Simulation summary

Formula, System, Functional, Remark, Maximum zone-center phonon frequency (no LO-TO splitting) [cm-1], experiment
InP, -1.5% uniaxial strain along [110], SevenNet-0+D3(BJ) (machine-learned potential), without LO-TO splitting, 281, "unstrained InP (zinc blende (B3), F-43m): highest zone-centre phonon 306.9 cm⁻¹ (confocal micro-Raman)"